Simulation summary

Q: What does PBEsol give for ZnSc2SnO6 in R3 (on the lattice of ZnIn2SnO6)?
A: The computed smallest valence-to-conduction band gap at the same k-point is 2.827 eV.

Task: estimate the LDA result for MnCr in P4/nmm, #129.
Answer: electronic density of states near the Fermi level (within about 0.2 eV) 1.286 states/eV per atom and average electron speed at the Fermi level 2.478 10⁵ m/s

Task: estimate the r2SCAN result for Ag3TlGa2S6 in I-4.
Answer: heat of formation -0.51 eV/atom

Task: estimate the PBEsol result for MnNi5Cu6 in Immm, #71 (remark: without LO-TO splitting).
Answer: top zone-centre optical mode 287 1/cm

Task: estimate the r2SCAN+rVV10 result for Ca2NiAu3Ga4 in P-4m2 (+3.6% biaxial strain in the (100) plane) (remark: doubtful).
Answer: electronic density of states near the Fermi level (within about 0.2 eV) 0.483 states/eV per atom and total energy per atom referenced to zero strain 17.30 meV/atom

Q: What does r2SCAN give for C12H14N4O6Cd in P-1, #2?
A: The direction-averaged optical dielectric constant is 2.760 and the isotropically averaged refractive index n(λ → ∞) is 1.661.

Q: What does LDA give for BaMg2P2 in I4/mmm, #139?
A: The hole conductivity effective mass (directional harmonic mean) is 0.493 m0.

Task: estimate the PET-OMat-S (machine-learned potential) result for HfZrV2N4 in R3m.
Answer: single-crystal elastic constant C44 151.8 GPa, ν (Hill average) 0.274, isotropic aggregate V_P 6.918 km s⁻¹, transverse acoustic velocity v_T in polycrystalline form 3.858 km s⁻¹ and Debye characteristic temperature from elastic data 586.0 K

Task: estimate the r2SCAN-L result for NaIF in I4/mmm, #139.
Answer: hole conductivity effective mass (directional harmonic mean) 0.853 m0

Q: What does WC give for In2Se in Fmm2, #42 (P = 6 GPa)?
A: The electronic density of states near the Fermi level (within about 0.2 eV) is 0.294 states/eV per atom and the average electron speed at the Fermi level is 10.87 10⁵ m/s.

Task: estimate the PBEsol result for Ba2CaSb2 in P-3m1 (on the lattice of Ba2SrSb2).
Answer: single-crystal elastic constant C33 47.73 GPa, single-crystal elastic constant C44 14.35 GPa, ν (Hill average) 0.353, isotropic aggregate V_P 2.818 km s⁻¹, transverse acoustic velocity v_T in polycrystalline form 1.342 km s⁻¹ and Debye characteristic temperature from elastic data 130.2 K

Task: estimate the GW (G₀W₀@r2SCAN) result for 2H-ZnSe (initialized in the wurtzite phase).
Answer: computed electronic band gap 2.63 eV
As measured, ZnSe (P63mc) has a band gap of 2.8 eV (wurtzite, 300 K, direct).

Q: What does LDA give for Zr4O2SbS in P-6m2 (+1.5% shear strain between [0001] and [1-100])?
A: The electronic density of states near the Fermi level (within about 0.2 eV) is 0.507 states/eV per atom.

Task: estimate the r2SCAN result for Mo2ZnC in R-3m, #166 (in the unit cell of Cr2ZnC).
Answer: electronic density of states near the Fermi level (within about 0.2 eV) 0.534 states/eV per atom and average electron speed at the Fermi level 4.791 10⁵ m/s

Q: What does HISS give for Sc4TiCd5 in P4/mmm (-1% biaxial strain in the (110) plane)?
A: The electronic density of states near the Fermi level (within about 0.2 eV) is 0.460 states/eV per atom, the spin polarisation near the Fermi level is -5.13 % and the maximum local spin moment is 1.232 μB.

Task: estimate the HSE06+D3(BJ) result for C5H4Br2OS2 in C2/c, #15 (P = 4 GPa).
Answer: V/N 12.3 Å3/atom
Experiment gives C5H4Br2OS2 (C2/c) at ambient pressure a volume of 15.00 Å³/atom (100 K, diffraction).